Task: estimate the DD-PBE0 result for ordered Mg₀.₅Hg₀.₅Te (space group No. 31) (at 1 GPa).
Answer: calculated minimum direct band gap 1.353 eV

Task: estimate the HSE12 result for AcSCl (space group F-43m) (-0.5% biaxial strain in the (111) plane).
Answer: calculated minimum direct band gap 5.163 eV, E(ε) − E(0) 0.359 meV/atom and mean in-plane stress (negative in compression) -0.387 GPa

When InTe (I4/mcm) is measured, the band gap is 0.22 eV (polycrystal, optical absorption).
Q: What does r2SCAN+D3(BJ) give for InTe (indium telluride) (space group No. 166)?
A: The calculated minimum direct band gap is 0.674 eV.

Q: What does PBEsol+D3(BJ) give for MgI₂ (magnesium iodide) (space group No. 122)?
A: The calculated minimum direct band gap is 3.535 eV.

As measured, GeO2 (rutile, P42/mnm) has a band gap of 4.68 eV (10 K, optical absorption).
Q: What does HSE06 give for GeO₂ (space group No. 46)?
A: The calculated minimum direct band gap is 5.833 eV.

Task: estimate the HSE06 result for calcite-type CMgO₃ (ε = -4.5% along [11̄00], all other strain components zero).
Answer: calculated minimum direct band gap 7.530 eV

Q: What does DD-r2SCANH give for C₂Cu₂N₂OS (space group No. 6)?
A: The calculated minimum direct band gap is 4.518 eV.

Q: What does HSE06 give for Al4P3As (space group I-42m)?
A: The calculated minimum direct band gap is 2.227 eV.

Q: What does HSE06 give for CaHfO₃ (calcium hafnium oxide) (space group No. 12)?
A: The calculated minimum direct band gap is 5.276 eV.

Q: What does HSEsol give for SnCd3Te4 (space group I-42m)?
A: The calculated minimum direct band gap is 1.964 eV.

Experimentally, unstrained MgSe (zincblende, F-43m) has a band gap of 4.0 eV.
Q: What does HSE06 give for zinc blende MgSe (space group No. 216) ((001) biaxial strain, ε = +0.8%)?
A: The calculated minimum direct band gap is 3.588 eV.

Task: estimate the HSE06 result for Ba₂F₂S (space group No. 164) (fixed Sr₂SF₂ cell).
Answer: calculated minimum direct band gap 4.543 eV

Experiment gives KTaO3 (Pm-3m) a smallest direct gap of 4.35 eV (single crystal, spectroscopic ellipsometry).
Q: What does GW (G₀W₀@PBE) give for KTaO3 (space group Pm-3m)?
A: The calculated minimum direct band gap is 4.120 eV.

Task: estimate the HSE06 result for Cs₂KSc₃Te₆ (cesium potassium scandium telluride) (space group No. 12).
Answer: calculated minimum direct band gap 2.227 eV

Q: What does HLE17 give for CuAlSnSe₄ (copper aluminum tin selenide) (space group No. 82) (ε_biax = +2% in the (001) plane, all other strains zero)?
A: The calculated minimum direct band gap is 1.246 eV.

Task: estimate the GLLB-SC result for wurtzite BeS (space group No. 186) ((112̄0) biaxial strain, ε = +0.75%).
Answer: calculated minimum direct band gap 7.100 eV